Calculated properties

Ti3NbRu3Co in Amm2, Al_Co, 1-in-4 replacement by DFT-PBEsol → a 3.060 Å, unit-cell parameter b 8.663 Å, c 8.645 Å, ⟨dNN⟩ (dopant site, 14-fold coordination) 2.836 Å, lattice volume change on a per-atom basis 1.009 %
KAg2AlF6 in R-3, Hg substituting for Al, 1 in 4 by DFT (r2SCAN) → a 5.844 Å, c 15.02 Å, ⟨dNN⟩ (dopant site, 6-fold coordination) 2.301 Å, lattice volume change on a per-atom basis 3.427 %
CrPd6Zn in Pmmm, Hg substituting for Zn, 1 in 4 by DFT-PBEsol → a 3.860 Å, unit-cell parameter b 3.862 Å, c 7.707 Å, ⟨dNN⟩ (dopant site, 12-fold coordination) 2.792 Å, lattice volume change on a per-atom basis 1.369 %
NbMoN in P3m1 by DFT (r2SCAN) → a 3.087 Å, c 4.714 Å, crystal density 8.657 g/cc, mean nearest-neighbour (NN) spacing 2.134 Å, minimum interatomic distance 2.121 Å
FeRh4 in I4/mmm, Os_Fe, 1-in-5 replacement by DFT (r2SCAN) (remark: not the ground state) → a 2.690 Å, c 18.74 Å, ⟨dNN⟩ (dopant site, 12-fold coordination) 2.640 Å, lattice volume change on a per-atom basis 0.320 %
TaV2Ge6 in C222, Zr_V, 1-in-8 replacement by DFT (r2SCAN) → a 4.897 Å, unit-cell parameter b 8.437 Å, c 6.668 Å, ⟨dNN⟩ (dopant site, 10-fold coordination) 2.804 Å, lattice volume change on a per-atom basis 1.958 %
RbKCdSn in Amm2 by DFT (r2SCAN) → a 6.578 Å, unit-cell parameter b 11.19 Å, c 8.684 Å, crystal density 3.696 g/cc, mean nearest-neighbour (NN) spacing 3.298 Å, average distance between Sn and its 2 nearest neighbours 2.781 Å
gahnite (zinc aluminate), Hf_Al, 1-in-16 replacement by DFT (r2SCAN) → a 8.156 Å, ⟨dNN⟩ (dopant site, 6-fold coordination) 2.086 Å, lattice volume change on a per-atom basis 2.855 %
ZrF4 in I41/amd, Bi substituting for Zr, 1 in 8 by hybrid DFT (HSE06) → a 6.567 Å, c 5.833 Å, ⟨dNN⟩ (dopant site, 8-fold coordination) 2.238 Å, lattice volume change on a per-atom basis 2.249 %
CuInW2O8 in P2 by hybrid DFT (HSE06) → a 4.865 Å, unit-cell parameter b 5.859 Å, c 4.981 Å
Al5AsSb4 in I-4 by DFT (r2SCAN) → a 9.601 Å, c 6.076 Å
beta-zinc molybdate, Mg_Mo, 1-in-4 replacement by DFT (r2SCAN) → a 4.620 Å, unit-cell parameter b 5.747 Å, c 5.011 Å, ⟨dNN⟩ (dopant site, 4-fold coordination) 2.045 Å, lattice volume change on a per-atom basis 1.756 %
zinc-blende ZnS in F-43m, Sc substituting for Zn, 1 in 27 by DFT (r2SCAN) → a 5.414 Å, ⟨dNN⟩ (dopant site, 4-fold coordination) 2.476 Å, lattice volume change on a per-atom basis 1.363 %
H2VSeO5 in P-1, Sb_Se, 1-in-4 replacement by rVV10 → a 5.848 Å, unit-cell parameter b 6.196 Å, c 6.383 Å, ⟨dNN⟩ (dopant site, 3-fold coordination) 2.048 Å, lattice volume change on a per-atom basis 0.797 %
BeCdSe2 in P-4m2 by DFT (r2SCAN) → a 3.912 Å, c 5.873 Å
La2PdSi3 in P6/mmm, As_Si, 1-in-12 replacement by DFT (r2SCAN) → a 8.323 Å, c 4.419 Å, ⟨dNN⟩ (dopant site, 3-fold coordination) 2.474 Å, lattice volume change on a per-atom basis 0.304 %
palladium selenite (PdSeO3), nanosheet by DFT (r2SCAN) → a 6.581 Å, unit-cell parameter b 7.147 Å, out-of-plane distance between the outermost atoms 4.380 Å
Pd3Se in P1 by DFT (r2SCAN) → a 4.891 Å, unit-cell parameter b 7.624 Å, c 7.624 Å
AgTlGeF6 in P312, O_F, 5.56% O doping by hybrid DFT (HSE06) → a 5.858 Å, c 5.680 Å, mean shortest interatomic distance from the doping site 1.818 Å, lattice volume change on a per-atom basis -1.369 %
La2CuSi2 in C2/m, Sb_Si (3-fold site), 1-in-12 replacement by DFT (r2SCAN) → a 11.28 Å, unit-cell parameter b 4.302 Å, c 10.91 Å, ⟨dNN⟩ (dopant site, 3-fold coordination) 2.598 Å, lattice volume change on a per-atom basis 1.658 %
rock-salt strontia in Fm-3m, W_Sr, 1-in-16 replacement by DFT (r2SCAN) → a 5.106 Å, ⟨dNN⟩ (dopant site, 6-fold coordination) 2.290 Å, lattice volume change on a per-atom basis -3.666 %
Ga5AlNP5 in Pm, Zn_Ga (site 4 of 5), 1-in-10 replacement by DFT (r2SCAN) → a 5.278 Å, unit-cell parameter b 3.712 Å, c 11.35 Å, ⟨dNN⟩ (dopant site, 4-fold coordination) 2.338 Å, lattice volume change on a per-atom basis -0.447 %
MgCd2HgTe4 in R3m by hybrid DFT (HSE06) → a 4.628 Å, c 45.22 Å, crystal density 5.703 g/cc, mean nearest-neighbour (NN) spacing 2.825 Å, minimum interatomic distance 2.802 Å
Cs4In2S5 in P-1 by DFT (r2SCAN) → a 7.896 Å, unit-cell parameter b 9.826 Å, c 11.24 Å [lab value: a = 9.687, b = 11.155, c = 7.788 Å (single crystal, 123 K, single-crystal X-ray diffraction, on the paper's own axes)]